DFT results

* (001) orthorhombic TiNb2Ge6 surface (space group C222, #21), 20.3 Å thick film: HISS work function 4.2 eV
* BaSrPtZn (space group R3m), (11-20) surface, 6.7 Å film: DFT (PBEsol) work function 2.8 eV
* HfZr2TiN2 (space group Amm2), (010) surface, 15.2 Å film: r2SCAN meta-GGA work function 3.3 eV
* (110) tetragonal Mg2Sc2Cu surface (space group I4/mmm, #139), 4.6 Å thick film: DFT (PBEsol) work function 3.4 eV
* (010) orthorhombic TiCoNi2Al2 surface (space group Cmmm, #65), 18.6 Å thick film: r2SCAN meta-GGA work function 4.9 eV
* (101) tetragonal Y5Pd4In surface (space group P4/mmm, #123), 13.7 Å thick film: r2SCAN meta-GGA work function 3.7 eV
* SrRuGa, (101) film, about 8 Å thick (on the ordered crystal's own axes): DFT (PBEsol) work function 3.7 eV
* Zr3S5Te, Br_{S} defect (site 1 of 2) in a sheet, 1/20 substitution: r2SCAN meta-GGA (remark: doubtful) work function 5.0 eV
* (110) tetragonal Ag3CuAl2 surface (space group P4mm, #99), 8.6 Å thick film: GAM work function 4.2 eV
* (100) tetragonal CaNiO3 surface (space group I4/mcm, #140), 5.0 Å thick film: DFT (PBEsol) work function 5.8 eV
* (110) cubic V3W surface (space group Fm-3m, #225), 6.4 Å thick film: HSE06 hybrid DFT work function 5.0 eV
* (110) tetragonal RhPdZnAl surface (space group P4mm, #99), 8.5 Å thick film: HSE12s work function 4.7 eV
* (111) cubic Y6Al2C surface (space group Fm-3m, #225), 16.6 Å thick film: DFT (PBEsol) work function 3.6 eV
* (101) tetragonal FeSi2 surface (space group P4/mmm, #123), 9.5 Å thick film: HSE06 hybrid DFT work function 4.7 eV; vs experiment: FeSi2 (Cmce): work function = 4.7 eV (film, ultraviolet photoelectron spectroscopy)
* (11-20) trigonal Ru4RhNi surface (space group P3m1, #156), 4.0 Å thick film: DFT (PBEsol) work function 4.6 eV
* CrAs2 (space group C2/m), (100) surface, 7.6 Å film: DFT (PBEsol) work function 4.7 eV
* NiAuIn4 (space group P4/mmm), (101) surface, 7.3 Å film: AM05 work function 3.9 eV
* (010) orthorhombic GdRu2B2 surface (space group Fddd, #70), 8.9 Å thick film: HSE06 hybrid DFT work function 4.0 eV
* (110) cubic MgTiZn2 surface (space group Fm-3m, #225), 6.7 Å thick film: DFT (PBEsol) work function 4.4 eV
* (010) monoclinic TaW2Mo4 surface (space group Cm, #8), 4.7 Å thick film: DFT (PBEsol) work function 4.0 eV
* (010) monoclinic ZrTaW2C4 surface (space group P21/m, #11), 4.7 Å thick film: HSE06 hybrid DFT work function 4.1 eV
* (100) tetragonal BaZn2Sb2 surface (space group P4/nmm, #129), 5.0 Å thick film: r2SCAN+SOC work function 3.9 eV
* (100) monoclinic La3Ni7Cu2 surface (space group C2/m, #12), 12.3 Å thick film: r2SCAN+rVV10 work function 3.5 eV
* (10-10) rhombohedral AgCrTe2 surface (space group R-3m, #166), 4.5 Å thick film: WC work function 4.6 eV
* (100) tetragonal Pb3Sn2SSe4 surface (space group I4/mmm, #139), 6.4 Å thick film: r2SCAN meta-GGA (remark: doubtful) work function 4.0 eV
* (110) tetragonal Ba2SrGa surface (space group P4/mmm, #123), 14.5 Å thick film: r2SCAN meta-GGA work function 2.5 eV
* In2SSeTe, neutral Se-on-Te antisite in a sheet, 35-atom cell: TM (remark: doubtful) work function 5.3 eV
* (110) tetragonal Ta4NbW surface (space group P4/mmm, #123), 4.6 Å thick film: r2SCAN meta-GGA work function 4.6 eV
* TiSn2TaS8, neutral S vacancy (next to 2 Sn and 1 Ti) in a sheet, 36-atom cell: r2SCAN+SOC work function 5.8 eV
* (100) orthorhombic WAlO4 surface (space group Cmmm, #65), 12.7 Å thick film: HSE06 hybrid DFT (remark: doubtful: the k-mesh, or the interpolation on it, may be too coarse) work function 7.4 eV
* (100) tetragonal Mo8Cr surface (space group I4/mmm, #139), 9.3 Å thick film: HSE06 hybrid DFT work function 3.9 eV
* Nb2RhAu2 (space group Immm), (001) surface, 14.3 Å film: HSE06 hybrid DFT work function 4.9 eV